TiN (titanium nitride) in Fm-3m, cubic, cleavage along a (100) plane doped with Ta at Ti sites, areal density of Ta 2.79 per nm² (1 every 4 planar primitive cells), neutral cell, cleaved between layers 2.12 Å apart with Ti and N outermost on each face, Ta on the surface after separation and relaxation
functional: r²SCAN
work function Φ (of the face with Ta): 2.77 eV

Rh (rhodium) in Fm-3m, cubic, (650) surface, unreconstructed (110) vicinal
functional: GGA-PBEsol
remark: not checked against measurements
work function Φ: 4.68 eV
experiment: Rh (Fm-3m): work function = 5.03 eV (photoelectric)

Ti (titanium) in P6$_{3}$/mmc, hexagonal, triangle-shaped titanium nanoisland containing 15 atoms on the (0001) terrace, no reconstruction, monatomic height, on regular lattice sites, (6×6) surface cell, bounded by A-type steps with square microfacets
functional: GGA-PBEsol
work function Φ: 3.74 eV

Pt (platinum) in Fm-3m, cubic, (401) surface, unreconstructed (100) vicinal
functional: RPBE on rescaled PBEsol geometries
remark: not checked against measurements
work function Φ: 5.32 eV
experiment: Pt (Fm-3m): work function = 5.65 eV (photoelectric effect and contact potential difference)

(001) CuAu surface in P4/mmm, tetragonal, L1₀, 17.9 Å slab relaxed in a 1×1 surface cell, cleaved between planes 1.79 Å apart, Cu-terminated on one face and Au-terminated on the other
functional: r²SCAN
work function Φ (on the side cut with Cu outermost): 4.33 eV
work function Φ (on the side cut with Au outermost): 4.96 eV

Ru (ruthenium) in P6$_{3}$/mmc, hexagonal, cleavage along a (0001) plane doped with Co at Ru sites, 15.79 Co nm⁻² = 1 Co per 2D primitive cell, cell charge q = 0, layer spacing d = 2.13 Å at the cut, Co-bearing surface relaxed after cleavage
functional: r²SCAN
work function Φ (of the face with Co): 4.39 eV

(0001) Ti$_{2}$AlN surface in P6$_{3}$/mmc, hexagonal, MAX-phase structure, 27.2 Å slab, relaxed in the 1×1 cell, cut between atomic planes 2.24 Å apart, with Ti outermost on one side and Al on the other
functional: r²SCAN
remark: r2SCAN probably overstates the clean faces' magnetism
work function Φ (on the side cut with Ti outermost): 4.53 eV
work function Φ (on the side cut with Al outermost): 3.97 eV

CoSi$_{2}$ (cobalt disilicide), (597) surface, fluorite structure, unreconstructed, vicinal to (111), terraces terminated by a complete Si-Co-Si trilayer, most stable edge termination in PBEsol at mid-range chemical potentials, lowest-coordinated atom 5-fold Si, Si excess of 1 per period relative to bulk plus terraces
functional: RPBE on rescaled PBEsol geometries
remark: not checked against measurements
work function Φ: 4.88 eV

TaAl$_{3}$ (tantalum trialuminide) in I4/mmm, tetragonal, (110) surface, D022 structure, 16.3 Å slab, with a stepped cut in a cell of 5.42 × 8.50 Å
functional: r²SCAN
work function Φ: 4.02 eV
experiment: TaAl3 (phase not stated): work function = 3 eV (1500 K, approximate)

Co (cobalt) in Fm-3m, cubic, (111) surface, unreconstructed surface
functional: RPBE on rescaled PBEsol geometries
remark: not checked against measurements
work function Φ: 4.81 eV
experiment: Co (fcc, Fm-3m): work function = 5 eV

W (tungsten) in Im-3m, cubic, (301) surface, unreconstructed (100) vicinal
functional: r2SCAN+rVV10 on rescaled PBEsol geometries
remark: not checked against measurements
work function Φ: 4.19 eV
experiment: W (bcc, Im-3m): work function = 4.55 eV (apparent work function, thermionic emission)

Mg (magnesium) in P6$_{3}$/mmc, hexagonal, (10-11) surface, surface relaxed with 1×1 periodicity, 17.0 Å slab terminated at a 2.02 Å interplanar gap
functional: r²SCAN
work function Φ: 3.81 eV
experiment: Mg (hcp, P63/mmc): work function = 3.66 eV